DFT results

Crystal & Space group & Case & Theory & Remark & Result & observed \\
\hline
calcium dicarbide-I & I4/mmm, No. 139 & - & PBEsol & - & electron band mass 0.43 m_e & - \\
trigonal HfSiC2 & P3m1, No. 156 & - & rSCAN & - & min. optical phonon freq. at Γ (imag. as negative) 173.2 cm-1 & - \\
tetragonal Al4AsBi3 & P-4m2, No. 115 & lattice fixed to that of Al4AsSb3 & AM05 & - & theoretical E_g^dir 0.204 eV & - \\
hexagonal NbAs (niobium monoarsenide) & P63/mmc, No. 194 & - & PBEsol & - & elastic stiffness coefficient c13 149.4 GPa; elastic stiffness coefficient c33 256.7 GPa; elastic stiffness coefficient c44 106.8 GPa; unscreened plasma energy averaged over polarisation directions 2.458 eV; ω_p (basal plane) 2.511 eV; ω_p ∥ c 2.347 eV & - \\
cubic CsAu (caesium auride) & Pm-3m, No. 221 & under biaxial strain of +2.4% in the (110) plane & RPBE+D3 & - & theoretical E_g^dir 2.131 eV & - \\
wurtzite indium mononitride & - & under biaxial strain of -3% in the (0001) plane & GFN1-xTB (tight binding) & - & elastic strain energy 13.51 meV atom⁻¹; mean biaxial stress (tension positive) -4.269 GPa & - \\
rock-salt MgS & Fm-3m & +3% uniaxial strain along [001] & GW (G0W0 from PBE) & - & theoretical energy gap 4.04 eV & - \\
wurtzite gallium mononitride & P63mc, No. 186 & ε_[0001] = -2%, uniaxial & Stillinger-Weber (force field) & - & elastic strain energy 4.404 meV atom⁻¹; axial stress under uniaxial loading (tensile positive) -6.080 GPa & - \\
rutile-type silicon(IV) oxide & - & - & PET-MAD-S 1.6 (machine-learned potential) & - & orientation-averaged phonon thermal conductivity at 300 K 74.08 W m-1 K-1; κ_ph(300 K) perpendicular to the c axis 58.72 W m-1 K-1; κ_L,c(300 K) 104.8 W m-1 K-1; mean κ_lat of the monoisotopic crystal at T = 300 K 75.59 W m-1 K-1 & thermal conductivity 80 W/(m K) (single crystal, 295 K, time-domain thermoreflectance) \\
c-elemental silicon & - & - & PBEsol & - & unit cell dimension a 5.435 Å; ρ 2.324 g/cc; average nearest-neighbor distance 2.354 Å; shortest Si–neighbor distance in the first coordination shell 2.354 Å; longest Si bond length in the first coordination shell 2.354 Å & a = 5.4 Å (298 K, rounded to two digits), density 2.33 g/cm³ (diamond type) \\
CaZnSbF & P4/nmm & - & PET-OMAD-S (machine-learned potential) & - & min. optical phonon freq. at Γ (imag. as negative) 66.12 cm-1 & - \\
cubic LaIr2 & Fd-3m, No. 227 & - & PBEsol & - & atomic volume 18.6 A^3/atom & volume 18.92 Å³/atom (diffraction) \\
cubic Cr3Sn & Pm-3n, No. 223 & - & PBEsol & without LO-TO splitting & highest phonon wavenumber at q = 0 (without LO–TO splitting) 300 cm-1 & - \\
tetragonal ordered AlAs0.5P0.5 & P-4m2, No. 115 & superlattice, 4/4 stacking & PBEsol & - & atomic volume 21.7 A^3/atom & - \\
CrB-type scandium monosilicide & - & - & PBE & - & enthalpy of formation -0.84 eV/atom & - \\
beta-strontium carbodiimide & - & (0001) in-plane biaxial strain of +1.6%, no out-of-plane cell relaxation & LDA & - & harmonic mean of the directional hole effective masses 0.800 m_e; elastic strain energy 3.609 meV atom⁻¹; mean biaxial stress (tension positive) 2.121 GPa & - \\